Crystal & Space group & System & Method & Remark & Result & lab value \\
\hline
PbCdSeTe & R3m & - & PET-MAD-S 1.6 (machine-learned potential) & - & mean atomic volume 28.7 A^3/atom & - \\
rhombohedral SnGe3 & R3m & boron-for-germanium substitution (B_Ge) (next to 1 Ge and 3 Sn), 1 out of 21 & GGA-PBE & doubtful: it includes the strain energy of another functional's geometry & substitution energy 0.90 eV & - \\
CsAuO & Cmcm & - & GGA-PBEsol & - & E_form -0.84 eV per atom & - \\
ThCr2Si2-type Co2SrP2 & - & (101) facet, slab thickness = 3.5 Å & GGA-PBE & - & net magnetic moment μ 0.35 μB/atom & - \\
CeNiAs & P63/mmc & (11-20) surface, 4.0 Å film & GGA-PBEsol & - & surface energy σ 1.51 J/m2 & - \\
Bi2TaNbO8 & Pm & - & GGA-PBE & - & calculated energy band gap 2.12 eV & - \\
GaSb & - & arsenic-for-antimony substitution (As_Sb), 1 out of 16 & GGA-PBEsol & - & lattice constant a 6.085 Å; ⟨d⟩ from the doped site to its 4 NNs 2.496 Å; ΔV/V (per-atom volumes) -1.337 % & - \\
Cs2SnBr2I4 & Imm2 & - & HSE06@PBE & - & calculated direct band gap 0.999 eV & Cs2SnBr2I4 (alloy, Fm-3m): optical gap = 1.4 eV (film, UV-vis-NIR absorption edge) \\
trigonal Al2GaAs3 & P3m1 & - & PET-OMat-S (machine-learned potential) & - & mean atomic volume 23.6 A^3/atom & - \\
orthorhombic PbSi2Ge3 & Imm2 & arsenic-for-germanium substitution (As_Ge) (next to 2 Pb and 2 Si), dopant: As, 16.7% & GGA-PBE & - & electronic DOS in a window of about ±0.4 eV centered on the Fermi energy 0.250 states/eV per atom & - \\
tetragonal Mg2SO & P4/mmm & (110) facet, slab thickness = 4.9 Å & GGA-PBE & - & calculated energy band gap 3.03 eV & - \\
SnGeS2Se2 & - & 2D form & revPBE & doubtful: it includes the strain energy of another functional's geometry & E_mix (reference: SnSSe and GeSSe sheets of the same type) 18.82 meV/atom & - \\